ordered W$_{0.5}$Mo$_{0.5}$Al$_5$ (P312) by EAM (force field) -> G$_H$ 20.85 GPa, Hill-averaged Young's modulus 56.85 GPa, elastic stiffness c11 107.4 GPa, elastic stiffness c12 60.87 GPa, elastic stiffness c13 45.22 GPa, elastic stiffness c33 106.9 GPa
Ga$_6$AsSb$_5$ (Cm) by PET-MAD-S 1.6 (machine-learned potential) -> G$_H$ 31.20 GPa, Hill-averaged Young's modulus 77.76 GPa, polycrystalline Poisson's ratio ν (Hill average) 0.246, Vickers hardness (empirical model) 4.712 GPa, polycrystalline longitudinal sound velocity 4.111 km/s, v$_t$ (polycrystal) 2.386 km/s
Ba$_2$PbNb$_3$O$_9$ (P4/mmm) by SevenNet-0 (machine-learned potential) -> G$_H$ 65.03 GPa, Hill-averaged Young's modulus 172.3 GPa, elastic stiffness c11 291.7 GPa, elastic stiffness c12 102.2 GPa, elastic stiffness c13 100.6 GPa, elastic stiffness c33 288.1 GPa
ZrNbC$_2$ (P4/mmm) by PET-OMAD-S (machine-learned potential) -> G$_H$ 154.3 GPa, Hill-averaged Young's modulus 383.3 GPa, elastic stiffness c11 442.0 GPa, elastic stiffness c12 198.3 GPa, elastic stiffness c13 98.92 GPa, elastic stiffness c33 555.4 GPa [observed: Zr0.5Nb0.5C (alloy, Fm-3m): Young's modulus = 451 GPa (before irradiation)]
Ga$_2$Al$_2$N$_3$P (Cm) by MACE-MPA-0 (machine-learned potential) -> G$_H$ 63.69 GPa, Hill-averaged Young's modulus 162.5 GPa
beta-Si3N4 (P63/m), started as P63 by SevenNet-l3i5 (machine-learned potential) -> G$_H$ 114.7 GPa, Hill-averaged Young's modulus 294.6 GPa, elastic stiffness c11 385.4 GPa, elastic stiffness c12 179.0 GPa, elastic stiffness c13 105.4 GPa, elastic stiffness c33 499.2 GPa [observed: shear modulus = 120 GPa (ceramic, 298 K, hot-pressed with MgO sintering aid), Young's modulus = 310 GPa (β, ceramic, isotropic polycrystal), C11 = 433 GPa (single crystal, Brillouin scattering), C12 = 195 GPa (single crystal, Brillouin scattering), C13 = 120 GPa (β, single crystal, single-crystal grains in sintered ceramic), C33 = 574 GPa (single crystal, Brillouin scattering)]
BaPbHf$_2$O$_6$ (P4/mmm) by DFT-PBEsol -> G$_H$ 98.55 GPa, Hill-averaged Young's modulus 249.5 GPa, elastic stiffness c11 350.5 GPa, elastic stiffness c12 92.87 GPa, elastic stiffness c13 89.18 GPa
Mg$_3$CoF$_8$ (Cmmm) by MACE-MPA-0 (machine-learned potential) -> G$_H$ 46.44 GPa, Hill-averaged Young's modulus 118.8 GPa
ordered SrAuSi$_{0.5}$Ge$_{0.5}$ (Pmm2) by PET-OMat-S (machine-learned potential) -> G$_H$ 24.55 GPa, Hill-averaged Young's modulus 64.15 GPa
Ta2NbW2C5 (R-3m) by PET-MAD-S 1.6 (machine-learned potential) -> G$_H$ 142.8 GPa, Hill-averaged Young's modulus 365.9 GPa, elastic stiffness c11 460.8 GPa, elastic stiffness c12 168.0 GPa, elastic stiffness c13 210.4 GPa, elastic stiffness c33 416.2 GPa
Al$_3$BP$_3$Sb (P3m1) by PET-OMat-S (machine-learned potential) -> G$_H$ 34.85 GPa, Hill-averaged Young's modulus 90.63 GPa, elastic stiffness c11 109.3 GPa, elastic stiffness c12 48.13 GPa, elastic stiffness c13 49.74 GPa, elastic stiffness c33 185.9 GPa
Li$_2$GdIn (Fm$\bar{3}$m) by PET-OMat-S (machine-learned potential) -> G$_H$ 31.13 GPa, Hill-averaged Young's modulus 74.38 GPa, elastic stiffness c11 72.84 GPa, elastic stiffness c12 24.46 GPa, elastic stiffness c44 36.86 GPa, polycrystalline Poisson's ratio ν (Hill average) 0.195